Compound  Space group  measured  Method  Volume [Å³/atom]
SrZnO2  R-3m  SrZnO2 (Pnma): volume = 13.90 Å³/atom (diffraction)  vdW-DF2  14.3
LiScNiPb  F-43m  -  rVV10  16.9
Mo2Si  I4/mcm  -  DFT (LDA)  14.0
Lu2PdAl6  P-3m1  -  DFT-r2SCAN  18.2